{"formula": "SrCaBi2O6", "sg": "R3", "case": "-2.25% biaxial strain in the (10-10) plane, other dimensions held", "xc": "r2SCAN+D3(BJ)-ATM", "average high-frequency dielectric constant": 4.603, "zero-frequency electronic refractive index (directional average)": 2.146}
{"formula": "Al₂InP₂Sb", "sg": "I-4m2", "xc": "PBEsol", "remark": "doubtful", "average high-frequency dielectric constant": 10.68, "zero-frequency electronic refractive index (directional average)": 3.268}
{"formula": "RbAuSeS", "sg": "Pmc21", "xc": "r2SCAN", "average high-frequency dielectric constant": 6.192, "zero-frequency electronic refractive index (directional average)": 2.488}
{"formula": "Rb2Se", "sg": "Fdd2", "xc": "r2SCAN", "average high-frequency dielectric constant": 3.331, "zero-frequency electronic refractive index (directional average)": 1.825}
{"formula": "Zn5S2Se2Te", "sg": "I-4m2", "xc": "PBEsol", "remark": "doubtful", "average high-frequency dielectric constant": 7.348, "κl,avg (300 K) [W m⁻¹ K⁻¹]": 9.791, "lattice thermal conductivity perpendicular to the c axis at 300 K [W m⁻¹ K⁻¹]": 11.41, "κl,avg (300 K, no isotope scattering) [W m⁻¹ K⁻¹]": 10.17, "zero-frequency electronic refractive index (directional average)": 2.711}
{"formula": "NaLiAl2O4", "sg": "R-3m", "case": "1 + 1 superlattice", "xc": "PBEsol", "average high-frequency dielectric constant": 3.039, "lattice thermal conductivity perpendicular to the c axis at 300 K [W m⁻¹ K⁻¹]": 23.32, "lattice thermal conductivity in the c direction at 300 K [W m⁻¹ K⁻¹]": 6.449, "zero-frequency electronic refractive index (directional average)": 1.743, "extraordinary minus ordinary refractive index": -0.058}
{"formula": "alpha-Ga2O3", "sg": "R-3c", "case": "-2.4% biaxial strain in the (10-10) plane", "xc": "r2SCAN+D3(BJ)-ATM", "average high-frequency dielectric constant": 3.951, "zero-frequency electronic refractive index (directional average)": 1.988, "measured": "Ga2O3 (R-3c): refractive index 2.01 (film, 269 nm, at 633 nm, spectroscopic ellipsometry); unstrained Ga2O3 (α, corundum, R-3c): electronic permittivity 3.69"}
{"formula": "BiCdCl₆In", "sg": "P312", "xc": "EV93", "average high-frequency dielectric constant": 3.516, "zero-frequency electronic refractive index (directional average)": 1.875, "extraordinary minus ordinary refractive index": -0.055}
{"formula": "In₂O₇Ti₂", "sg": "C2/m", "xc": "N12", "average high-frequency dielectric constant": 4.455, "zero-frequency electronic refractive index (directional average)": 2.111}
{"formula": "AsCa₄I₂P", "sg": "P2/m", "xc": "r2SCAN", "average high-frequency dielectric constant": 5.488, "zero-frequency electronic refractive index (directional average)": 2.343}
{"formula": "Br₂ClI₃KRbZr", "sg": "P1", "xc": "PBEsol", "average high-frequency dielectric constant": 3.993, "zero-frequency electronic refractive index (directional average)": 1.998}
{"formula": "Fr₂Ga₂OP₂", "sg": "C2/m", "xc": "PBEsol", "remark": "doubtful", "average high-frequency dielectric constant": 6.922, "zero-frequency electronic refractive index (directional average)": 2.631}
{"formula": "BrCaO₆Tl", "sg": "P312", "case": "in the CaTlO₆I lattice", "xc": "r2SCAN+D3(BJ)-ATM", "remark": "doubtful", "average high-frequency dielectric constant": 4.170, "zero-frequency electronic refractive index (directional average)": 2.042}
{"formula": "ordered Sn₀.₇₅Ge₀.₂₅Se", "sg": "Cm", "case": "at p = 1.5 GPa", "xc": "PBEsol", "remark": "doubtful", "average high-frequency dielectric constant": 13.83, "zero-frequency electronic refractive index (directional average)": 3.719}
{"formula": "CaGe₂Se₄Sr", "sg": "P2/m", "case": "+1.2% biaxial strain parallel to (001)", "xc": "PBEsol", "remark": "doubtful", "average high-frequency dielectric constant": 10.55, "zero-frequency electronic refractive index (directional average)": 3.248}
{"formula": "BaHf₃S₈Sr", "sg": "Cm", "xc": "r2SCAN", "average high-frequency dielectric constant": 5.602, "zero-frequency electronic refractive index (directional average)": 2.367}